First-principles data

PBE gives Ruddlesden-Popper Sr2SnO4 in I4/mmm (+1% biaxial strain in the (001) plane) a theoretical minimum direct energy gap of 3.216 eV. When unstrained Sr2SnO4 (Cmce) is measured, the optical gap is 4.6 eV (roughly, at an unstated temperature, by optical absorption).
SevenNet-0 (machine-learned potential) predicts that TaW in Cmmm, orthorhombic has a volume per atom of 17.1 A^3/atom.
PBE+D3(BJ) predicts that Al$_8$Te$_3$Se$_3$S$_2$ in P3m1, trigonal has an E$_{form}$ of -0.53 eV atom⁻¹.
PBEsol predicts that rock-salt PbSe in Fm-3m has a theoretical E$_{gap}$ of 0.17 eV. Experimentally, it has a band gap of 0.27 eV (powder, diffuse reflectance).
PBE predicts that Ge3C in P3m1 has an electronic DOS in a window of about ±0.2 eV centered on the Fermi energy of 0.190 states/eV per atom and a Fermi velocity averaged over the Fermi surface of 4.432 10⁵ m/s.
GFN1-xTB (tight binding) gives w-BN in P63mc (-2.25% biaxial strain in the (0001) plane) a theoretical minimum direct energy gap of 9.182 eV. Measurements on BN (hexagonal (layered), P63/mmc) find a smallest direct gap of 6.42 eV (film, 300 K, photocurrent excitation spectroscopy).
MEAM (force field) gives MnCo$_4$Ni$_3$ in P$\bar{4}$m2, tetragonal (+2% [001] uniaxial strain) an E$_{strained}$ − E$_{unstrained}$ of 2.149 meV atom⁻¹ and an applied uniaxial stress (σ > 0 for tension) of 3.107 GPa.
rigid-ion Morse (force field) gives Ba$_2$SnTiO$_6$ in Fm$\bar{3}$m, cubic (-1% (001) biaxial strain) an E$_{strained}$ − E$_{unstrained}$ of 2.091 meV atom⁻¹ and an average of the two in-plane principal stresses (tension taken as positive) of -2.550 GPa.